Calculated properties

| compound | symmetry | case | functional | mean atomic volume [Å^3/atom] | measured |
|---|---|---|---|---|---|
| ordered InAs0.4Sb0.6 | Imm2, no. 44 | (001) plane strained biaxially by -3% | DFT-r2SCAN | 31.5 | - |
| Mo-Pt-Rh compound Mo2PtRh | P4/mmm, no. 123 | - | DFT-PBEsol | 14.6 | - |
| ordered Mo0.25W0.75 | Immm, no. 71 | (010) plane strained biaxially by -2% | DFT-HSE06 | 15.3 | - |
| Cs3KSe2 | P-4m2 | - | DFT-r2SCAN | 47.5 | - |
| ordered SnS1.5Se0.5 | C2/m, no. 12 | - | DFT (LDA) | 22.9 | - |
| calcium mercury oxide Ca4HgO5 | I4/m, no. 87 | - | MACE-MPA-0 (machine-learned potential) | 14.3 | - |
| cadmium mercury zinc sulfide Cd2Hg2ZnS5 | R3m, no. 160 | (0001) plane strained biaxially by -1.5% | DFT-PBEsol | 23.4 | - |
| Mg-Au-Ga compound MgAu2Ga | P4/mmm, no. 123 | - | DFT-PBEsol | 16.8 | MgAu2Ga (P63/mmc): volume = 17.91 Å³/atom (297 K, diffraction) |
| mercury tin arsenide HgSnAs2 | I-42d, no. 122 | - | DFT-r2SCAN | 28.5 | - |
| Cs2HgPo2 | C2/m, no. 12 | - | DFT-PBEsol | 51.4 | - |
| yttrium aluminum silicide YAlSi | P-6m2, no. 187 | - | DFT-PBEsol | 19.5 | YAlSi (Cmcm): volume = 19.57 Å³/atom (diffraction) |
| Al2In2NP3 | Pmm2, no. 25 | - | DFT-PBEsol | 19.8 | - |
| ZnCuTeF | P4/nmm | - | SCAN+rVV10 | 15.9 | - |
| ZnHg2SSe2 | Cmc21 | - | DFT-r2SCAN | 25.8 | - |
| magnesium cadmium zinc selenide Mg2CdZnSe4 | I-42m, no. 121 | - | DFT-HSE06 | 26.1 | - |
| scandium niobium oxide Sc5Nb2O12 | C2/m, no. 12 | - | BEEF-vdW | 12.0 | - |
| body-centered cubic Li | - | - | HSE12s | 20.9 | volume = 21.61 Å³/atom (293 K, diffraction) |
| CaMg2NSb | P4/mmm, no. 123 | - | DFT-HSE06 | 18.5 | - |
| TiPd2Sn | I4/mmm | - | MS1 | 16.3 | - |
| Ti-Ni-Cu-Al compound TiNiCuAl | F-43m, no. 216 | - | DFT-HSE06 | 13.0 | - |
| C2CuSSc4 | P-6m2, no. 187 | - | DFT-r2SCAN | 15.6 | - |
| Zn2NI | P63/mmc | at 0.5 GPa | DFT-r2SCAN | 16.5 | - |
| antiperovskite BrLi3O | Pm-3m, no. 221 | - | WC | 12.6 | volume = 13.35 Å³/atom (diffraction) |
| Os-Pt compound OsPt4 | I4/m, no. 87 | - | DFT-r2SCAN | 15.0 | - |